Computed values

SnHfO4 in I4_1/a, no. 88 by GW (G0W0@PBE) -> computed lowest direct bandgap 4.625 eV
CdMnS2 in I-42d, no. 122 by PBE -> computed lowest direct bandgap 1.531 eV
hexagonal BN, -3% biaxial strain in the (0001) plane by GW (G0W0@PBEsol) -> computed lowest direct bandgap 5.432 eV [measured: BN (hexagonal layered, P63/mmc): smallest direct gap = 6.36 eV (film, 300 K, photocurrent excitation spectroscopy)]
Sr2ZrTiO6 in I4/m, no. 87, at 6 GPa by HSE06 -> computed lowest direct bandgap 4.428 eV